With PBE+D3(BJ), we obtain for TiReSe<sub>4</sub> (P-6m2) a mean atomic volume of 20.3 Å^3/atom.

Calculations on LaLuO<sub>2</sub>S (P3m1) (-0.75% isotropic strain within the (0001) plane) with SevenNet-l3i5 (machine-learned potential) (remark: without LO-TO splitting) yield a highest Γ-point phonon frequency of 674 cm-1.

Calculations on SiC (Imm2) with GGA-PBEsol yield a density of states within about 0.2 eV of the Fermi energy of 0.129 states/eV per atom.

With HSE06@PBE, we obtain for orthorhombic magnesium silicon nitride (-3% isotropic strain within the (100) plane) a calculated lowest direct bandgap of 6.165 eV. Experiment gives MgSiN2 (Pna21) a smallest direct gap of 6.35 eV (film, optical transmittance).